Task: estimate the r²SCAN+rVV10 result for C₆H₂₀CuN₁₀ (P1̄).
Answer: volume 8.0 Å³/atom
Experimentally, it has a volume of 8.60 Å³/atom (296 K, diffraction).

Task: estimate the r2SCAN result for RuIr3 (I4/mmm).
Answer: volume 14.0 Å³/atom

Q: What does r2SCAN give for Ag2Au5Zn (I4/mmm)?
A: The volume is 17.0 Å³/atom.

Q: What does r²SCAN+rVV10 give for RbCrP₂Se₄S₃ (C2)?
A: The volume is 25.7 Å³/atom.

Task: estimate the r2SCAN result for YRh₄Ga₂ (Pnma).
Answer: volume 15.6 Å³/atom

Task: estimate the r2SCAN result for Ta₃CrAl₂C₂ (P3m1).
Answer: volume 13.8 Å³/atom

Task: estimate the r2SCAN result for Mo₂Cu₃Ga₈ (I4̄3d).
Answer: volume 16.2 Å³/atom

Q: What does r2SCAN give for TaRhGe (Pnma)?
A: The volume is 15.2 Å³/atom.